{"compound": "BaSrAgBi", "space_group": "F-43m", "system": "at 4 GPa", "method": "DFT (PBEsol)", "remark": "without LO-TO splitting", "highest Γ-point phonon frequency [1/cm]": 114}
{"compound": "SrCaLi", "space_group": "P4/nmm", "method": "r2SCAN meta-GGA", "remark": "without LO-TO splitting", "highest Γ-point phonon frequency [1/cm]": 244}
{"compound": "ScCu₅", "space_group": "F4̄3m", "method": "DFT (PBEsol)", "remark": "without LO-TO splitting", "highest Γ-point phonon frequency [1/cm]": 362}
{"compound": "ordered BaSr₀.₅Ca₃.₅Cd", "space_group": "I4mm", "method": "r2SCAN meta-GGA", "remark": "without LO-TO splitting", "highest Γ-point phonon frequency [1/cm]": 165}
{"compound": "NbPt", "space_group": "Pmma", "system": "-0.8% uniaxial strain along [001]", "method": "DFT (PBEsol)", "remark": "without LO-TO splitting", "highest Γ-point phonon frequency [1/cm]": 219}
{"compound": "Ag₃CuCl₄", "space_group": "I4̄2m", "system": "ε_biax = +3.6% in the (100) plane", "method": "r2SCAN meta-GGA", "remark": "without LO-TO splitting", "highest Γ-point phonon frequency [1/cm]": 232}
{"compound": "ordered Al₀.₅Ga₁.₅S₃", "space_group": "P1", "method": "PET-OMAD-S (machine-learned potential)", "remark": "without LO-TO splitting", "highest Γ-point phonon frequency [1/cm]": 485}
{"compound": "GaB₂NSb₂", "space_group": "P3m1", "method": "PET-OMAD-S (machine-learned potential)", "remark": "without LO-TO splitting", "highest Γ-point phonon frequency [1/cm]": 852}
{"compound": "vacancy-ordered double perovskite Cs₂HfBr₆", "space_group": "Fm3̄m", "system": "in the Cs₂HfCl₆ lattice", "method": "DFT (PBEsol)", "remark": "without LO-TO splitting", "highest Γ-point phonon frequency [1/cm]": 211}
{"compound": "Li2CdGeS2Se2", "space_group": "C2", "method": "DFT (PBEsol)", "remark": "without LO-TO splitting", "highest Γ-point phonon frequency [1/cm]": 395}
{"compound": "ZrPd₃Au₂", "space_group": "Cmmm", "system": "+2% biaxial (001) strain at constant perpendicular cell length", "method": "DFT (PBEsol)", "remark": "without LO-TO splitting", "highest Γ-point phonon frequency [1/cm]": 185}
{"compound": "Cd₃Zn₃S₂Te₄", "space_group": "Cm", "method": "HSE06 hybrid DFT", "remark": "without LO-TO splitting", "highest Γ-point phonon frequency [1/cm]": 276}
{"compound": "CrB-type YGe", "space_group": "Cmcm", "system": "-3.6% uniaxial strain along [100]", "method": "HSE06 hybrid DFT", "remark": "without LO-TO splitting", "highest Γ-point phonon frequency [1/cm]": 217}
{"compound": "Li₃PSSe₃", "space_group": "Cm", "method": "PET-OMat-S (machine-learned potential)", "remark": "without LO-TO splitting", "highest Γ-point phonon frequency [1/cm]": 490}
{"compound": "AlPGeS", "space_group": "P3m1", "method": "r2SCAN+D3(BJ)", "remark": "without LO-TO splitting", "highest Γ-point phonon frequency [1/cm]": 453}
{"compound": "Ba₂ZnSeO₆", "space_group": "Fm3̄m", "system": "ε_biax = +2.4% in the (001) plane", "method": "DFT (PBEsol)", "remark": "without LO-TO splitting", "highest Γ-point phonon frequency [1/cm]": 617}
{"compound": "CsKSbH", "space_group": "P3m1", "method": "DFT-LDA", "remark": "without LO-TO splitting", "highest Γ-point phonon frequency [1/cm]": 1531}
{"compound": "CsRb2NbSe3Te", "space_group": "Cm", "system": "+3% uniaxial strain along [010], other dimensions held", "method": "HISS", "remark": "without LO-TO splitting", "highest Γ-point phonon frequency [1/cm]": 329}
{"compound": "Sc2HfPt3", "space_group": "Immm", "method": "r2SCAN meta-GGA", "remark": "without LO-TO splitting", "highest Γ-point phonon frequency [1/cm]": 225}
{"compound": "L12 Ni₃Pd", "method": "HSE06 hybrid DFT", "remark": "without LO-TO splitting", "highest Γ-point phonon frequency [1/cm]": 239}
{"compound": "ordered In₀.₂₅Al₀.₇₅As", "space_group": "Pmm2", "method": "r2SCAN meta-GGA", "remark": "without LO-TO splitting", "highest Γ-point phonon frequency [1/cm]": 378}
{"compound": "Zn₂C", "space_group": "P6₃/mmc", "system": "in the Al₂C lattice", "method": "DFT (PBEsol)", "remark": "without LO-TO splitting", "highest Γ-point phonon frequency [1/cm]": 485}
{"compound": "sphalerite-type CdTe", "system": "under +3% shear between [001] and [110]", "method": "HSE06 hybrid DFT", "remark": "without LO-TO splitting", "highest Γ-point phonon frequency [1/cm]": 137, "expt.": "unstrained CdTe (F-43m): highest zone-centre phonon 141 cm⁻¹ (Raman scattering)"}
{"compound": "HfZrMoCo", "space_group": "P4mm", "method": "MACE-MPA-0 (machine-learned potential)", "remark": "without LO-TO splitting", "highest Γ-point phonon frequency [1/cm]": 196}